PBEsol predicts that KTlBr₂ in P4/mmm has a transverse speed of sound in a polycrystal of 1.274 km/s and an elastic Debye temperature of 129.5 K.
PBEsol predicts that In3AlSb3As in Pmm2 has a volume of 31 Å³ per atom.
PBEsol predicts that MgCuZn in I4mm has an elastic Debye temperature of 364.2 K.
r2SCAN predicts that orthorhombic lanthanum gallate (+1.5% biaxial strain in (001), no Poisson relaxation) has a lowest optical phonon at the zone centre (negative if imaginary) of 74.10 cm⁻¹, a mean electronic relative permittivity of 4.644 and a long-wavelength refractive index (mean over directions) of 2.155.
rVV10 gives Pt2SnPdSe8 in P-1 a density of states within about 0.4 eV of the Fermi level of 0.293 states/eV per atom, a shear modulus (Hill average) of 25.61 GPa, a Young's modulus (Hill average) of 65.69 GPa, a highest zone-centre vibration of the computed cell of 213.5 cm⁻¹, an energy of mixing from PtPdSe4 and PtSnSe4 in the C2/m structure of -0.296 meV/atom and a Poisson's ratio (Hill average) of 0.283.
HSE12s gives In₄Al₂AsBi₅ in P3m1 (constrained to the In₄Al₂AsSb₅ lattice) a calculated band gap of 0.0 eV.
rev-vdW-DF2 predicts that Ta₃MoSi₂C₂ in P3m1 (constrained to the Ta₃MoGa₂C₂ lattice) has a density of states within about 0.2 eV of the Fermi level of 0.524 states/eV per atom.
PET-OMAD-S (machine-learned potential) predicts that Ta₃MoN₄ in P6̄m2 has a shear modulus (Hill average) of 191.2 GPa, a Young's modulus (Hill average) of 479.6 GPa, an elastic constant C11 of 558.6 GPa, an elastic constant C12 of 191.3 GPa, an elastic constant C13 of 189.4 GPa and an elastic constant C33 of 683.1 GPa.
Measurements on AuSn (P63/mmc) find a volume of 22.35 Å³/atom (diffraction). PBEsol predicts that AuSn in Pnma has a volume of 21 Å³ per atom.
In experiments on NiS (P63/mmc), the formation enthalpy is -92.8 kJ/mol, or -0.481 eV/atom (NiAs type, 298 K). HSE06 gives α-NiS in P63/mmc a formation energy of -0.3 eV per atom.
PBEsol gives ZrSi2C3 in Imm2 a lowest optical phonon at the zone centre (negative if imaginary) of 167.1 cm⁻¹, a mean lattice thermal conductivity at 300 K of 32.61 W/(m K) and a mean lattice thermal conductivity at 300 K with a single isotope of each element of 34.82 W/(m K).
r2SCAN gives Mg2Cd2SSe3 in P3m1 (-1% biaxial strain in the (11-20) plane) (remark: without LO-TO splitting) a highest zone-center phonon frequency of 360 cm⁻¹.
LDA predicts that MgTiIrIn in F4̄3m has an elastic constant C44 of 84.99 GPa, a Poisson's ratio (Hill average) of 0.371, a longitudinal speed of sound in a polycrystal of 4.688 km/s, a transverse speed of sound in a polycrystal of 2.125 km/s and an elastic Debye temperature of 283.9 K.
PBEsol gives TiSb₂ (titanium diantimonide) in I4/mmm a resistivity at 300 K of 29 μΩ cm.
Measurements on Pt (Fm-3m) find a plasma energy of 6.6 eV (300 K, infrared Drude fit) and a plasma energy of 5.15 eV (Drude fit by eye to infrared optical constants). PBEsol gives Pt in R-3m a density of states within about 0.2 eV of the Fermi level of 1.843 states/eV per atom, a mean Fermi velocity of 3.486 10⁵ m/s, a Drude plasma energy (mean over directions) of 7.411 eV, a Drude plasma energy (in the basal plane) of 7.848 eV, a Drude plasma energy (along c) of 6.446 eV and a resistivity times mean free path, ρλ (mean over directions) of 4.303 10⁻¹⁶ Ω m².
HSE06 gives Ti₅VNiPd in Pmm2 a lowest optical phonon at the zone centre (negative if imaginary) of 138.7 cm⁻¹.
HSE06 predicts that CuAlSe₂ (copper aluminum diselenide) in P4₂/m (+2.25% biaxial strain in (001), no Poisson relaxation) has a mean distance to the nearest neighbour of 2.324 Å, a shortest distance from Se to its first shell of neighbours of 2.294 Å and a longest distance from Se to its first shell of neighbours of 2.416 Å.
PBEsol predicts that CaLuS2 in R-3m has a lowest optical phonon at the zone centre (negative if imaginary) of 149.1 cm⁻¹, a resistivity from phonons at 300 K (in the basal plane) of 16.16 μΩ cm, a resistivity from phonons at 300 K (along c) of 21.39 μΩ cm, an electron-phonon coupling constant λ of 0.315 and an electrons' mean free path at 300 K of 9.204 nm.
r2SCAN predicts that Al2InP3 in P6322 (-2.4% biaxial strain in the (10-10) plane) (remark: without LO-TO splitting) has a highest zone-center phonon frequency of 383 cm⁻¹.
SOGGA predicts that MgGa₂S₄ (magnesium thiogallate) in P4̄2m (remark: doubtful) has a hole mass (harmonic mean over directions) of 1.002 m_e.
MS-B86bl gives Mo₂TiSe₆ in C2/m a calculated band gap of 0.0 eV.
PBEsol predicts that LaCuAuAg in R3m has a volume of 21 Å³ per atom.
MACE-MPA-0 (machine-learned potential) predicts that Nb₄Cu in C2/m has a volume of 17 Å³ per atom.
PBEsol gives Mg₂ZnCd₃Se₄Te₂ in P1 a shear modulus (Hill average) of 15.86 GPa, a Young's modulus (Hill average) of 42.83 GPa, a highest zone-centre vibration of the computed cell of 282.1 cm⁻¹, an energy of mixing from MgZn2Se2Te and MgCd2Se2Te in the Cm structure of 0.851 meV/atom, a Poisson's ratio (Hill average) of 0.350 and a longitudinal speed of sound in a polycrystal of 3.715 km/s.
rev-vdW-DF2+SOC gives CdSnCl₆ in R3̄ a mean electron effective mass of 0.46 electron masses.
r2SCAN predicts that Ag₄Zn₂InGa in Cmmm has a volume of 17 Å³ per atom.
vdW-DF3-opt2 gives TiNi₆Si₄ in P6̄m2 a volume of 12 Å³ per atom.
HSE06+D3 predicts that SiBr₃ (hexabromodisilane) in R3̄ has a lowest optical phonon at the zone centre (negative if imaginary) of 20.34 cm⁻¹.
TM gives HfTe in P6̄m2 (pressurized to 8 GPa) a density of states within about 0.2 eV of the Fermi level of 0.103 states/eV per atom.
HISS gives TaNi₅ in Cmmm a density of states within about 0.2 eV of the Fermi level of 0.389 states/eV per atom.
PBEsol gives Cu₂CdTiS₂Se₂ in Fmm2 (remark: without LO-TO splitting) a highest zone-center phonon frequency of 399 cm⁻¹.
r2SCAN predicts that VNbMoP₃ in R3 has a lattice constant a of 5.618 Å, a lattice constant c of 9.623 Å, a density of 6.301 g/cm³, a mean distance to the nearest neighbour of 2.445 Å, a shortest distance from Nb to its first shell of neighbours of 2.471 Å and a longest distance from Nb to its first shell of neighbours of 2.494 Å.